Simulation summary

With HSE06, we obtain for Os2GaAl3 [Amm2, No. 38] a computed VBM–CBM gap of 0.91 eV.

Calculations on LiCa7Cu16O32 [P1] with r2SCAN+U yield a mean atomic volume of 10.9 A^3/atom.

With r2SCAN+rVV10, we obtain for MnClF [Pmmn, No. 59] a formation energy of -2.23 eV/atom.

With r2SCAN+rVV10, we obtain for BiAlS3 [P21/m, No. 11] a net magnetic moment μ of 0.00 μ_B/atom.

Calculations on the (0001) corundum-type Mg4Ta2O9 surface with G0W0@r2SCAN, with the vacuum from r2SCAN yield an ionisation energy of the most stable surface (G₀W₀) of 7.14 eV and an electron affinity χ of the lowest-energy surface from G_0W_0 of 0.18 eV.

With r2SCAN+rVV10, we obtain for EuMgHg10Se4S8 [P1, No. 1] a compression modulus of 35 GPa.

With r2SCAN, we obtain for Na2ZnF4 [Fd-3m] a wavenumber of the most intense Raman band in the region above 50 cm⁻¹ of 488 cm-1, a scattering efficiency S of the strongest band at Raman shifts above 50 cm⁻¹ of 9.8 10⁻⁹ per cm and steradian, a total Raman dS/dΩ (non-LO modes with ω > 50 cm⁻¹) of 16.1 10⁻⁹ per cm and steradian, a fraction of the total integrated Raman intensity in the strongest peak of 61 % and a highest zone-centre vibrational wavenumber excluding the longitudinal-optical (LO) shift of 488 cm-1.

Calculations on Al23O7 [C2/m, No. 12] with r2SCAN+rVV10 yield a formation energy of -1.23 eV/atom.

With r2SCAN+U, we obtain for neutral V_O in NiPa2O6 [P321, No. 150] a change in net spin moment caused by a single vacancy of 0.00 μB.

Measurements on U3Si (I4/mcm) find a volume of 19.77 Å³/atom (diffraction). Calculations on U3Si [I4/mcm] with r2SCAN yield a mean atomic volume of 19.0 A^3/atom.

With r2SCAN, we obtain for Cd4Be3Si3O12Te [P-43n, No. 218] an elastic shear modulus of 44 GPa and an E-modulus of 117 GPa.

Calculations on Ba5Ge2N6 [C2/c, No. 15] with r2SCAN+rVV10 yield a mean atomic volume of 19.9 A^3/atom.

Calculations on Na4Al3HSi3O14 [Cc, No. 9] with derived from HSE06, and from the study of self-trapping (r2SCAN, with the carrier's self-interaction removed), with any spin-orbit correction yield a computed separation of the self-trapped hole level from the CBM (any SOC correction included in the gap) of 1.40 eV.

Calculations on Hf4Ta2TlPbB8 [Imm2, No. 44] with r2SCAN yield a mean atomic volume of 13.4 A^3/atom.

With r2SCAN, we obtain for the (21-31) surface of BaPt5 [P6/mmm] an E_vac − E_F of 4.26 eV.

With LDA, we obtain for TaNi [P4/nmm, No. 129] (compare: mixture) a LDA equilibrium volume of 13.71 A^3/atom and an energy of formation ΔE_f (DFT-LDA) of -0.262 eV/atom.

With DD-RSH-CAM with spin-orbit coupling, we obtain for Ca8Cd2As2S7 [R-3m, No. 166] a computed VBM–CBM gap of 1.84 eV.

With r2SCAN, we obtain for NiGa2 [Im-3m, No. 229] a mean atomic volume of 14.2 A^3/atom.

With r2SCAN+rVV10, we obtain for YIrO4 [P21/c, No. 14] a formation energy of -2.15 eV/atom.

Calculations on Ti3VC4 [Pm-3m, No. 221] with r2SCAN yield a volumetric mass density of 5.14 g cm⁻³, an energy relative to competing phases of 26 meV per atom, a crystal binding energy relative to isolated atoms of 7.01 eV/atom and an electronic density of states at the Fermi level N(E_F) of 0.29 per eV per atom.

With RPBE, we obtain for the (10-10) WC-type MoN surface a DFT (RPBE) adsorption energy for H* of -0.46 eV, a DFT (RPBE) adsorption energy for N* of 0.15 eV and a RPBE adsorption energy difference E_ads(H) − E_ads(N) of -0.61 eV.

With r2SCAN+rVV10, we obtain for RbAu [F-43m, No. 216] a net magnetic moment μ of 0.00 μ_B/atom.

Calculations on Na3Bi(BO3)2 [P21/c, No. 14] with r2SCAN yield an elastic shear modulus of 29 GPa and an E-modulus of 74 GPa.

With r2SCAN, we obtain for MnTi2O6 [Pnnm, No. 58] a mean atomic volume of 10.0 A^3/atom.